Task: estimate the HISS result for rubidium cobalt selenide (RbCoSe2) (space group I-4m2, tetragonal).
Answer: V/N 25.4 Å^3/atom

Task: estimate the PET-MAD-S 1.6 (machine-learned potential) result for thallium cadmium fluoride (Tl2CdF4) (space group I4/mmm, tetragonal).
Answer: V/N 19.0 Å^3/atom

Task: estimate the MS0 result for scandium gallium aluminum nitride (Sc2GaAlN4) (space group C2/m, monoclinic) (under an applied pressure of 8 GPa).
Answer: V/N 9.9 Å^3/atom

Task: estimate the r2SCAN result for B2AsN (space group P-4m2, tetragonal) (under an applied pressure of 8 GPa).
Answer: V/N 9.2 Å^3/atom

Task: estimate the rev-vdW-DF2 result for tetraarsenic triselenide (As4Se3) (space group R-3m, rhombohedral) (uniaxial strain ∥ [1-100]: +0.75%).
Answer: V/N 22.8 Å^3/atom

Q: What does PBEsol give for Hf2Nb2CN3 (space group Pmmm, orthorhombic)?
A: The V/N is 11.1 Å^3/atom.

Q: What does r2SCAN give for In2H2O2SeS (space group Pm)?
A: The V/N is 16.5 Å^3/atom.

Task: estimate the rev-vdW-DF2 result for cesium oxide (Cs2O) (space group P-3m1, trigonal).
Answer: V/N 33.6 Å^3/atom
In experiments on Cs2O (R-3m), the volume is 33.10 Å³/atom (diffraction).

Task: estimate the SevenNet-0 (machine-learned potential) result for Cs2AgAuCd2Se4 (space group C2/m, monoclinic).
Answer: V/N 33.3 Å^3/atom

Q: What does PBEsol give for CaScAu2Ga2 (space group P-3m1) (at 2 GPa)?
A: The V/N is 19.1 Å^3/atom.

Q: What does PET-OMat-S (machine-learned potential) give for AlB2-type manganese diboride?
A: The V/N is 7.5 Å^3/atom.
In experiments on MnB2 (P6/mmm), the volume is 7.92 Å³/atom (diffraction).

Q: What does LDA give for barium magnesium thallium chloride (BaMgTl2Cl6) (space group R-3, rhombohedral)?
A: The V/N is 28.1 Å^3/atom.

Task: estimate the vdW-DF2 result for AlBN2 (space group Pmn21, orthorhombic).
Answer: V/N 8.6 Å^3/atom

Task: estimate the PBEsol result for barium carbonate (BaCO3) (space group R3m, rhombohedral) (biaxially strained by -1% in the (0001) plane).
Answer: V/N 14.7 Å^3/atom
Experimentally, unstrained BaCO3 (Pnma) has a volume of 15.19 Å³/atom (diffraction).

Task: estimate the LDA result for Si2TeS3 (space group C2, monoclinic).
Answer: V/N 23.7 Å^3/atom

Q: What does r2SCAN+D3(BJ) give for TiPtS3Se (space group P3m1, trigonal) (biaxially strained by -0.8% in the (0001) plane)?
A: The V/N is 19.7 Å^3/atom.

Q: What does r2SCAN+SOC give for MoTiSiGe3 (space group C2, monoclinic) (biaxially strained by -1.5% in the (010) plane)?
A: The V/N is 14.8 Å^3/atom.

Q: What does PET-OMat-S (machine-learned potential) give for intermetallic Au3Pd2In (space group P-6m2, hexagonal)?
A: The V/N is 17.8 Å^3/atom.

Q: What does PBEsol give for FeB-type titanium monosilicide (space group Pnma, orthorhombic) (biaxially strained by +1.6% in the (100) plane)?
A: The V/N is 14.8 Å^3/atom.

Q: What does r2SCAN+D3(BJ) give for Al3As3Si3SeS2 (space group P31m, trigonal)?
A: The V/N is 23.0 Å^3/atom.

Task: estimate the PET-OMAD-S (machine-learned potential) result for cesium scandium aluminum telluride (Cs2ScAlTe4) (space group C2, monoclinic).
Answer: V/N 41.1 Å^3/atom

Q: What does PBEsol give for lead molybdenum fluoride (PbMoF6) (space group R-3, rhombohedral) (remark: doubtful)?
A: The V/N is 19.0 Å^3/atom.

Q: What does PBEsol give for zirconium niobium carbide (Zr2Nb4C3) (space group P-3m1, trigonal)?
A: The V/N is 14.6 Å^3/atom.

Task: estimate the r2SCAN result for CdTlAsSe (space group R3m, rhombohedral).
Answer: V/N 29.9 Å^3/atom

Task: estimate the PBEsol result for magnesium mercury zinc telluride (Mg2HgZnTe4) (space group P-4m2, tetragonal).
Answer: V/N 32.2 Å^3/atom

Task: estimate the r2SCAN+D3(BJ) result for Sc2S3 (space group P-3m1).
Answer: V/N 21.4 Å^3/atom

Q: What does PET-OMat-S (machine-learned potential) give for barium sulfide (Ba2S3) (space group P-1, triclinic)?
A: The V/N is 30.8 Å^3/atom.

Q: What does rSCAN give for Al2BP3 (space group P3m1, trigonal)?
A: The V/N is 17.6 Å^3/atom.

Task: estimate the HSE12s result for intermetallic Sc2Ru3Al (space group Cmmm, orthorhombic).
Answer: V/N 15.1 Å^3/atom

Q: What does PET-OMat-S (machine-learned potential) give for hafnium tin oxide (Hf3SnO8) (space group P-43m, cubic)?
A: The V/N is 11.2 Å^3/atom.

Task: estimate the r2SCAN result for Mg2Hg3OTe4 (space group R3m, rhombohedral).
Answer: V/N 31.0 Å^3/atom

Q: What does PBEsol give for intermetallic SrAg5 (space group F-43m, cubic) (under an applied pressure of 2 GPa)?
A: The V/N is 19.6 Å^3/atom.
In the lab, SrAg5 (P6/mmm) at ambient pressure shows a volume of 21.47 Å³/atom (diffraction).